Within DFT-PBE, Sc5CoSb3 [P63/mcm] is found to have a cell volume per atom of 21.2 Å^3/atom.

Within DFT-PBEsol, Si$_{2}$N$_{2}$O [Cmc2$_{1}$, no. 36] (+1% strain applied along the [001] axis) is found to have a strain energy of 1.034 meV per atom and a tension-positive uniaxial stress of 2.986 GPa.

Within DFT-PBEsol, Bi2FeAlO6 [R3] (+2% biaxial strain in the (0001) plane) (remark: not the ground state) is found to have a calculated energy gap of 0.81 eV.

Within DFT-PBE, SnHfSr$_{2}$O$_{6}$ [P4/m, no. 83] is found to have a calculated lowest direct band-gap energy E$_{dir}$ of 3.697 eV.

Within SevenNet-l3i5 (machine-learned potential), cubic BiRb$_{3}$ is found to have a VRH shear modulus G of 5.67 GPa, a VRH Young's modulus of 14.20 GPa, a c$_{11}$ of 12.82 GPa, a c$_{12}$ of 7.93 GPa, a c$_{44}$ of 9.84 GPa and a Poisson's ratio (Hill) of 0.252.

Within DFT-PBEsol, AlInAsSb [Pmm2, no. 25] (uniaxially strained by +3.6% along [001], zero transverse strain) is found to have a calculated energy gap of 0.00 eV.

Within SevenNet-l3i5 (machine-learned potential), Sb$_{2}$MnFeO$_{6}$ [R3, no. 146] (+2% strain applied along the [0001] axis) is found to have a cell volume per atom of 13.5 Å^3/atom.

Li3LaBi2 [P-3m1] (-1% biaxial strain in the (0001) plane) was studied in r²SCAN+D3(BJ)-ATM, where its cell volume per atom equals 23.7 Å^3/atom. When unstrained Li3LaBi2 (P-3m1) is measured, the volume is 24.06 Å³/atom (200 K, diffraction).